DFT results

formula & space group & system & functional & remark & result & lab value \\
\hline
MgZn$_3$O$_4$ & Cm & point defect N$_\text{O}$ (site 1 of 4), biaxial ε$_∥$ = -2.4% on (11$\bar{2}$0), doping level 1/16 & HSE06@PBE & doubtful & calculated widest DOS gap near the Fermi level E$_F$ 1.292 eV & MgZn3O4 (alloy, P63mc): band gap = 3.83 eV (film, optical absorption) \\
Hf3ZrSe8 & P2/m & - & HSE06 & - & calculated widest DOS gap near the Fermi level E$_F$ 0.796 eV; calculated HOMO-LUMO energy gap ΔE$_{HL}$ 0.796 eV & - \\
GeSi$_3$ & P1 & point defect V$_\text{Ge}$ (q = 0) (site 2 of 3), periodic cell with 24 atoms & HSE06 & doubtful: the cell, or its vacuum, may be too small for this result & calculated widest DOS gap near the Fermi level E$_F$ 0.786 eV; calculated HOMO-LUMO energy gap ΔE$_{HL}$ 0.786 eV & - \\
BaSrTi2O6 & Cm & neutral Ti vacancy (site 2 of 2), 30-atom cell & revPBE & - & calculated widest DOS gap near the Fermi level E$_F$ 1.715 eV; calculated HOMO-LUMO energy gap ΔE$_{HL}$ 0.000 eV & Ba0.5Sr0.5TiO3 (alloy, Pm-3m): optical gap = 3.05 eV (film, spin-coated at 5500 rpm on Si(100), annealed 850 C, reflectance Tauc plot) \\
molybdenite (molybdenum(IV) sulfide) & P6$_3$/mmc & point defect Ta$_\text{Mo}$, 1-in-8 replacement & PBE+D3(BJ) & - & calculated widest DOS gap near the Fermi level E$_F$ 0.528 eV; calculated HOMO-LUMO energy gap ΔE$_{HL}$ 0.000 eV & - \\
Ba$_2$SrTi$_3$O$_9$ & P4mm & - & r2SCAN0 & - & calculated widest DOS gap near the Fermi level E$_F$ 4.426 eV; calculated HOMO-LUMO energy gap ΔE$_{HL}$ 4.426 eV & - \\
Ba$_3$ZrHf$_2$O$_9$ & P4/mmm & - & HSE06 & - & calculated widest DOS gap near the Fermi level E$_F$ 4.970 eV; calculated HOMO-LUMO energy gap ΔE$_{HL}$ 4.970 eV & - \\
chalcostibite CuSbS2 & Pnma & Zn substituting for Cu, 25% Zn & PBE & - & calculated widest DOS gap near the Fermi level E$_F$ 0.274 eV; calculated HOMO-LUMO energy gap ΔE$_{HL}$ 0.000 eV & CuSbS2 (Pnma): band gap = 1.5 eV (direct, p-type) \\
ZrNI & R-3m & - & RPBE & - & calculated widest DOS gap near the Fermi level E$_F$ 0.806 eV; calculated HOMO-LUMO energy gap ΔE$_{HL}$ 0.806 eV & - \\
aluminium hydride (AlH$_3$) & Pnnm & point defect Ge$_\text{Al}$ (site 2 of 2), doped with 16.7% germanium & PBEsol & - & calculated widest DOS gap near the Fermi level E$_F$ 1.092 eV; calculated HOMO-LUMO energy gap ΔE$_{HL}$ 0.000 eV & undoped AlH3 (R-3c): optical gap = 3.72 eV (powder, UV-vis diffuse reflectance absorption edge) \\
fergusonite yttrium orthotantalate & C2/c & - & HSE06 & - & calculated widest DOS gap near the Fermi level E$_F$ 5.743 eV; calculated HOMO-LUMO energy gap ΔE$_{HL}$ 5.743 eV & optical gap = 5.0 eV (single crystal, absorption edge from Tauc plots of polarized transmittance) \\
GaAl$_2$InO$_6$ & R3 & - & LDA & - & calculated widest DOS gap near the Fermi level E$_F$ 3.187 eV; calculated HOMO-LUMO energy gap ΔE$_{HL}$ 3.187 eV & - \\
AlYO$_3$ & P3m1 & - & HSE06 & - & calculated widest DOS gap near the Fermi level E$_F$ 4.127 eV; calculated HOMO-LUMO energy gap ΔE$_{HL}$ 4.127 eV & - \\
MgHfTa$_2$O$_8$ & C2 & - & HSE06@PBE & - & calculated widest DOS gap near the Fermi level E$_F$ 5.734 eV; calculated HOMO-LUMO energy gap ΔE$_{HL}$ 5.734 eV & - \\
KLiTa2O6 & R3 & - & PBEsol & - & calculated widest DOS gap near the Fermi level E$_F$ 2.926 eV; calculated HOMO-LUMO energy gap ΔE$_{HL}$ 2.926 eV & - \\
Ge$_3$Si$_7$ & Cm & point defect C$_\text{Ge}$ (site 2 of 2), 1-in-9 replacement & GFN1-xTB (tight binding) & - & calculated widest DOS gap near the Fermi level E$_F$ 0.345 eV; calculated HOMO-LUMO energy gap ΔE$_{HL}$ 0.345 eV & Si0.70Ge0.30 (alloy, amorphous): optical gap = 1.5 eV (film, hydrogenated (a-Si1-xGex:H)) \\
θ-aluminium oxide & - & - & HSE06+D3(BJ)-ATM & - & calculated widest DOS gap near the Fermi level E$_F$ 6.273 eV; calculated HOMO-LUMO energy gap ΔE$_{HL}$ 6.273 eV & band gap = 7.4 eV (θ) \\
LaYTa$_2$O$_8$ & P2 & point defect W$_\text{Ta}$ (site 1 of 2), 1-in-4 replacement & PBE & - & calculated widest DOS gap near the Fermi level E$_F$ 2.998 eV; calculated HOMO-LUMO energy gap ΔE$_{HL}$ 0.196 eV & - \\
CdH$_2$O$_2$ & - & point defect F$_\text{O}$ in a sheet, 1-in-14 replacement & LDA & - & calculated widest DOS gap near the Fermi level E$_F$ 2.003 eV; calculated HOMO-LUMO energy gap ΔE$_{HL}$ 0.000 eV & - \\
Ba$_3$P$_4$ & Cc & - & r²SCAN & - & calculated widest DOS gap near the Fermi level E$_F$ 0.687 eV; calculated HOMO-LUMO energy gap ΔE$_{HL}$ 0.687 eV & - \\
TiSiC$_2$ & R3m & point defect Zr$_\text{Ti}$, -1% biaxial strain in the (0001) plane (indexed on the ordered cell), 1 in 16 & PBEsol & - & calculated widest DOS gap near the Fermi level E$_F$ 1.145 eV; calculated HOMO-LUMO energy gap ΔE$_{HL}$ 1.145 eV & - \\
WMoS$_2$Se$_2$ & P3m1 & point defect Cr$_\text{W}$, 1-in-4 replacement & LDA & doubtful & calculated widest DOS gap near the Fermi level E$_F$ 0.491 eV; calculated HOMO-LUMO energy gap ΔE$_{HL}$ 0.491 eV & WMoS2Se2 (alloy, P63/mmc): optical gap = 1.74 eV (nanostructure, UV-Vis absorbance) \\
Cd$_3$Hg$_3$Se$_2$Te$_4$ & P1 & point defect V$_\text{Se}$ (q = 0) (site 1 of 2), periodic cell with 24 atoms & HSE06 & - & calculated widest DOS gap near the Fermi level E$_F$ 1.071 eV; calculated HOMO-LUMO energy gap ΔE$_{HL}$ 1.071 eV & - \\
YLu$_2$F$_9$ & P$\bar{3}$m1 & point defect H$_\text{i}$ (q = 0), periodic cell with 36 atoms & PBEsol & doubtful & calculated widest DOS gap near the Fermi level E$_F$ 6.206 eV; calculated HOMO-LUMO energy gap ΔE$_{HL}$ 0.179 eV & - \\
RbAlHf$_2$S$_5$O & Cm & point defect V$_\text{S}$ (q = 0) (next to 1 Al), periodic cell with 30 atoms & PBE & - & calculated widest DOS gap near the Fermi level E$_F$ 1.022 eV; calculated HOMO-LUMO energy gap ΔE$_{HL}$ 1.022 eV & - \\
Sb$_4$Se$_3$Te$_3$ & - & point defect P$_\text{Se}$ (site 3 of 3) in a sheet, 1-in-6 replacement & r²SCAN & doubtful & calculated widest DOS gap near the Fermi level E$_F$ 0.875 eV & - \\
In$_2$AlP$_3$ & P3m1 & point defect V$_\text{P}$ (q = 0) (next to 3 Al and 1 In), periodic cell with 24 atoms & HSE06 & - & calculated widest DOS gap near the Fermi level E$_F$ 0.481 eV; calculated HOMO-LUMO energy gap ΔE$_{HL}$ 0.000 eV & - \\
hexagonal zinc telluride & P6$_3$mc & point defect V$_\text{Te}$ (q = 0), periodic cell with 36 atoms & PBEsol & - & calculated widest DOS gap near the Fermi level E$_F$ 1.438 eV; calculated HOMO-LUMO energy gap ΔE$_{HL}$ 1.438 eV & ZnTe (P63mc): band gap = 2.3 eV (nanostructure, micro-photoluminescence of single nanowires at room temperature) \\
MgCdSe$_2$ & P3m1 & point defect H$_\text{i}$ (q = 0), periodic cell with 36 atoms & PBE+D3(BJ) & doubtful: the moment doesn't fit the electron count, so bands are partly filled on this k-mesh & calculated widest DOS gap near the Fermi level E$_F$ 1.296 eV; calculated HOMO-LUMO energy gap ΔE$_{HL}$ 0.000 eV & - \\
SnSSe & P3m1 & - & HSE06@PBE & - & calculated widest DOS gap near the Fermi level E$_F$ 1.059 eV; calculated HOMO-LUMO energy gap ΔE$_{HL}$ 1.059 eV & SnSSe (alloy, P-3m1): band gap = 1.59 eV (nanostructure, diffuse reflectance) \\
MgZnSe$_2$ & P3m1 & point defect In$_\text{Zn}$, 1-in-9 replacement & PBE0@PBE & - & calculated widest DOS gap near the Fermi level E$_F$ 1.939 eV; calculated HOMO-LUMO energy gap ΔE$_{HL}$ 0.427 eV; largest on-site spin moment 0.093 μB & - \\
ScInAl2O6 & R3 & - & PBE & - & calculated widest DOS gap near the Fermi level E$_F$ 3.371 eV; calculated HOMO-LUMO energy gap ΔE$_{HL}$ 3.371 eV & - \\